Computed values

NiMnF₈ (Imm2, #44); r²SCAN; cell volume per atom: 11 Å3/atom
FePd2Te2 (Ibam), no spin; r²SCAN; cell volume per atom: 18 Å3/atom
TiTaIr₆B (P4/nmm, #129); r²SCAN; cell volume per atom: 14 Å3/atom
Ba₂C₂O (C2/m, #12); r²SCAN; cell volume per atom: 22 Å3/atom
LiNiGe (F4̄3m, #216); r²SCAN; cell volume per atom: 14 Å3/atom
Ba₂Si₆P₆S₅ (C2, #5); r2SCAN+rVV10; cell volume per atom: 22 Å3/atom
Ba₃CoFe₂O₉ (R3̄m, #166); r²SCAN; cell volume per atom: 13 Å3/atom
Na3Ni3PtO8 (P-1); r2SCAN+U; cell volume per atom: 11 Å3/atom
V₃PdC (Pm3̄m, #221); r²SCAN; cell volume per atom: 13 Å3/atom
Tl₄CuO₂I₂ (Ibam, #72); r2SCAN+rVV10; cell volume per atom: 28 Å3/atom
AgNiF₃ (P6₃/mmc, #194); GGA-PBE; cell volume per atom: 14 Å3/atom
delafossite copper tantalum nitride (R3̄m, #166); r2SCAN+D4; cell volume per atom: 12 Å3/atom; vs experimental value: volume 12.38 Å³/atom (293 K, diffraction)
Co₃Rh (P6₃/mmc, #194); GGA-PBE; cell volume per atom: 12 Å3/atom
Tl₂Np₂O₇ (C2/m, #12); r²SCAN; cell volume per atom: 18 Å3/atom
natalyite (NaVSi₂O₆); r²SCAN; cell volume per atom: 11 Å3/atom; vs experimental value: volume 10.67 Å³/atom (diffraction)
Co₈NbS₈ (Fm3̄m, #225); GGA-PBEsol; cell volume per atom: 14 Å3/atom